MnSeO₃F (P2₁/c) by r2SCAN -> net spin moment 0.67 μB per atom
Ba₂ZrTiO₆ (Fm-3m), -1% equibiaxial strain in (001) by PET-OMat-S (machine-learned potential) -> strain energy per atom 2.810 meV/atom, mean in-plane stress σ∥ (positive = tensile) -3.244 GPa
WMoTe4, sheet by HSE06@PBE -> calculated energy gap 1.65 eV
ordered Nb₀.₇₅Ta₀.₂₅Co₃ (R-3m) by SevenNet-0 (machine-learned potential) -> Hill shear modulus 60.30 GPa, polycrystalline Young's modulus (Hill) 166.0 GPa, elastic constant C11 317.5 GPa, elastic constant C12 184.1 GPa, elastic constant C13 170.6 GPa, elastic constant C33 329.8 GPa
L12 Pt3Mn (Pm-3m), no spin by PBE -> a-axis length 3.869 Å, crystallographic density Dx 18.35 g/cm³, average nearest-neighbor distance 2.736 Å; vs experimental value: Pt3Mn (Pm-3m): a = 3.9 Å (diffraction)
Ni₃Ag₄ (I4/mmm) by MACE-MPA-0 (machine-learned potential) -> K0 108 GPa
Li2TiMoO6 (R-3) by SevenNet-l3i5 (machine-learned potential) -> K0 138 GPa
W3Mo (R-3m) by SCAN -> average DOS within approximately ±0.2 eV of the Fermi level 0.449 states/eV per atom, Fermi velocity averaged over the Fermi surface 8.264 10⁵ m/s
La₂TiO₅ (Pnma), -3% strain along the [100] axis, no transverse cell relaxation by PBE -> calculated energy gap 3.39 eV
SnZnTe₂ (R-3m) by PBEsol -> lowest zone-center optical phonon frequency (negative if imaginary) 60.35 1/cm
BiSbSe3 (R3m), at 8 GPa by MACE-MPA-0 (machine-learned potential) -> volume per atom 24.1 A^3/atom
CoPd₃Ge₂ (Amm2) by PBEsol -> crystallographic density Dx 10.07 g/cm³, average nearest-neighbor distance 2.485 Å, a-axis length 4.673 Å, lattice parameter b 2.843 Å, c-axis length 13.00 Å, average distance from the Ge site to its 12 nearest neighbors 2.733 Å
Ag₅NiSn₂ (Pm), +2.4% equibiaxial strain in (100) by PBEsol -> average DOS within approximately ±0.4 eV of the Fermi level 0.399 states/eV per atom, strain energy per atom 7.477 meV/atom, mean in-plane stress σ∥ (positive = tensile) 2.930 GPa
MnFe₇ (P2/m), +3% (001) biaxial strain, out-of-plane dimension fixed by LDA -> net spin moment 2.04 μB per atom
half-Heusler ScPdSb (F-43m), +2.25% biaxial strain in the (110) plane, other dimensions held by PBEsol (remark: without LO-TO splitting) -> highest optical phonon frequency at Γ 203 1/cm
γ-P₃N₅ (Imm2), -1.2% equibiaxial strain in (001) by LDA -> a-axis length 2.579 Å, lattice parameter b 12.65 Å, c-axis length 4.374 Å, crystallographic density Dx 3.793 g/cm³, average nearest-neighbor distance 1.657 Å, shortest bond length from N to its first coordination sphere 1.570 Å; vs experimental value: P3N5 (Imm2): a = 2.613, b = 12.872, c = 4.4 Å (diffraction, on the paper's own axes); unstrained P3N5 (γ, Imm2): density 3.65 g/cm³
FePt₂Ni (Pmmm), uniaxially strained by -1.2% along [001] by PBE -> average DOS within approximately ±0.2 eV of the Fermi level 1.005 states/eV per atom, Fermi velocity averaged over the Fermi surface 3.238 10⁵ m/s, spin polarization around the Fermi energy -42.66 %, largest atomic spin magnetic moment 3.034 μB
ZrNb₅N₆ (Cmmm), pressurized to 6 GPa by r2SCAN -> a-axis length 4.394 Å, lattice parameter b 13.29 Å, c-axis length 4.423 Å, crystallographic density Dx 8.224 g/cm³, average nearest-neighbor distance 2.176 Å, shortest bond length from N to its first coordination sphere 2.150 Å
SrTi₂SnS₆ (P4/mmm) by PET-OMAD-S (machine-learned potential) -> formation energy per atom -1.16 eV/atom
Cu₂FeF₆ (P4₂/mnm) by PBE+U -> net spin moment 0.67 μB per atom
NbW₂CN₂ (P3m1), pressurized to 2 GPa by PBEsol -> average DOS within approximately ±0.4 eV of the Fermi level 0.513 states/eV per atom
CuZn3O4 (P3m1) by PBE -> crystallographic density Dx 5.482 g/cm³, average nearest-neighbor distance 1.987 Å, a-axis length 3.269 Å, c-axis length 10.59 Å, average distance from the Cu site to its 4 nearest neighbors 1.992 Å
InPbSi (P6₃/mmc), pressurized to 0.5 GPa by MACE-MPA-0 (machine-learned potential) -> volume per atom 25.2 A^3/atom
ordered Sb₂Te₁.₅Se₁.₅ (Cm), -0.75% equibiaxial strain in (001) by LDA -> strain energy per atom 0.717 meV/atom, mean in-plane stress σ∥ (positive = tensile) -0.512 GPa